ordered BiInTe1.5S1.5 (Pm, No. 6) | rVV10 | calculated smallest direct gap: 0.532 eV
CdPb3Zn4Se8 (P3m1), on the lattice of CdHg3Zn4Se8 | HSE06 | calculated smallest direct gap: 1.633 eV
C14H8ClNO2 (P212121) | DSH | calculated smallest direct gap: 4.132 eV
Ni6SiC2F6 (P-31m) | rev-vdW-DF2 (remark: doubtful: the gap is so narrow that the bands may be crossed or inverted) | calculated smallest direct gap: 0.146 eV
In4Ga2Sb3As3 (P-4m2, No. 115) | HSE06 | calculated smallest direct gap: 0.164 eV
HgSb2SeSCl2 (Cm), +2% biaxial strain in the (100) plane | vdW-DF3-opt2 | calculated smallest direct gap: 1.305 eV
C5H6IN3O2 (P212121, No. 19) | r2SCAN+D4+SOC | calculated smallest direct gap: 1.492 eV [experiment: optical gap = 2.53 eV (UV-Vis transmission cutoff)]
YLu2TaO7 (Cmcm, No. 63) | HSE06 | calculated smallest direct gap: 4.939 eV
Rb2TiBrCl5 (I4mm, No. 107), +1.5% [110] uniaxial strain | mTASK | calculated smallest direct gap: 2.896 eV
ordered KFeAl0.5Ga0.5H6 (C2, No. 5) | r2SCANh | calculated smallest direct gap: 2.893 eV
Cs2SnCl5Br (I4mm), on the lattice of Cs2GeCl5Br | HSE06 | calculated smallest direct gap: 3.682 eV
YbLa2O4I (P4/mmm, No. 123), (001) in-plane biaxial strain of +3% | HSE06 (remark: 4f levels left out) | calculated smallest direct gap: 3.928 eV | strain energy per atom: 20.88 meV atom⁻¹ | mean biaxial stress (tension positive): 5.605 GPa
Al7P6Sb (Cm, No. 8) | r2SCANh | calculated smallest direct gap: 1.317 eV
ordered InP0.5As0.5 (Pm, No. 6), under biaxial strain of +2.4% in the (001) plane, other dimensions fixed | HSE06 | calculated smallest direct gap: 0.543 eV
CuAl3P2S2 (P-4m2, No. 115) | HSE06 | calculated smallest direct gap: 2.271 eV | Voigt–Reuss–Hill shear modulus: 42.13 GPa | isotropic Young's modulus in the Voigt–Reuss–Hill (VRH) scheme: 108.5 GPa | elastic stiffness c11: 157.9 GPa | elastic stiffness c12: 37.39 GPa | elastic stiffness c13: 64.92 GPa
ordered AgAl0.5Ga0.5Se2 (I-4, No. 82) | LDA | calculated smallest direct gap: 0.744 eV
Tl2O (thallium(I) oxide) (R-3m, No. 166), +0.75% [11-20] uniaxial strain | LDA | calculated smallest direct gap: 0.312 eV
TiSeO (P31), on the lattice of GeSeO | DD-r2SCANH | calculated smallest direct gap: 2.380 eV
ordered Rb1.5K0.5HgPb (Pm, No. 6) | WC (remark: doubtful: the gap is so narrow that the bands may be crossed or inverted) | calculated smallest direct gap: 0.261 eV
ordered Ta1.5Nb0.5O5 (Cm, No. 8), at a pressure of 8 GPa | DD-PBE0 (remark: doubtful: the cell's symmetry or starting geometry may have kept it from a lower structure) | calculated smallest direct gap: 4.234 eV
ordered In0.6Al0.4Sb0.6As0.4 (Cm, No. 8), (001) in-plane biaxial strain of -1% | HSE06 | calculated smallest direct gap: 0.838 eV | strain energy per atom: 1.821 meV atom⁻¹ | mean biaxial stress (tension positive): -0.983 GPa
Ge4SnSTe4 (R-3m) | r2SCAN-L (remark: doubtful: the gap is so narrow that the bands may be crossed or inverted) | calculated smallest direct gap: 0.036 eV
ordered SnSe0.5Te0.5 (Pmn21, No. 31) | rev-vdW-DF2 | calculated smallest direct gap: 0.591 eV
YF3 (P63/mmc), on the lattice of PuF3 | PBEsol | calculated smallest direct gap: 7.044 eV